Simulation summary

According to r2SCAN+SOC, Ir5Pt (space group Cmmm) (+2% biaxial strain in the (001) plane, other dimensions held) has an electronic density of states near the Fermi level (within about 0.2 eV) of 1.030 states/eV per atom.

According to MS1, AuIn2 (space group Fm-3m) (+1.6% strain along the [111] axis, no transverse cell relaxation) has an electronic density of states near the Fermi level (within about 0.2 eV) of 0.336 states/eV per atom, an average Fermi velocity of 11.67 10⁵ m/s, a strain-induced change in total energy of 0.839 meV/atom and an applied uniaxial stress (σ > 0 for tension) of 1.343 GPa.

At the r2SCAN level, NbMo (space group Amm2) shows an electronic density of states near the Fermi level (within about 0.2 eV) of 0.644 states/eV per atom.

At the PBEsol level, Ta4GaSi (space group I422) shows an electronic density of states near the Fermi level (within about 0.2 eV) of 0.551 states/eV per atom, a Voigt–Reuss–Hill shear modulus of 125.3 GPa, a Hill Young's modulus E_H of 315.1 GPa, a single-crystal elastic constant C11 of 344.2 GPa, a single-crystal elastic constant C12 of 167.2 GPa and a single-crystal elastic constant C13 of 143.6 GPa.

According to r2SCAN+D3(BJ), TiVInC (space group P-3m1) has an electronic density of states near the Fermi level (within about 0.2 eV) of 0.532 states/eV per atom.

According to WC, YCo3B2 (space group P6/mmm) has an electronic density of states near the Fermi level (within about 0.2 eV) of 0.533 states/eV per atom.

According to MS-B86bl, ZrMn2 (space group I4/mmm) (in the VMn2 lattice) has an electronic density of states near the Fermi level (within about 0.2 eV) of 0.839 states/eV per atom and an average Fermi velocity of 3.416 10⁵ m/s.

Experimentally, unstrained Nb (Im-3m) has a plasma energy of 7.91 eV (from infrared Drude fit, optical) and a product of resistivity and mean free path of 3.72 10⁻¹⁶ Ω m² (the material constant of Mayadas et al.). According to BLYP, Nb (space group Im-3m) (+1.5% uniaxial strain along [001]) has an electronic density of states near the Fermi level (within about 0.2 eV) of 1.698 states/eV per atom, an average Fermi velocity of 5.107 10⁵ m/s, a direction-averaged Drude plasma frequency of 8.824 eV, a basal-plane Drude plasma energy ħω_p of 8.865 eV, a Drude plasma energy ħω_p along the c axis of 8.742 eV and a ρ × λ (directional average) of 4.018 10⁻¹⁶ Ω m².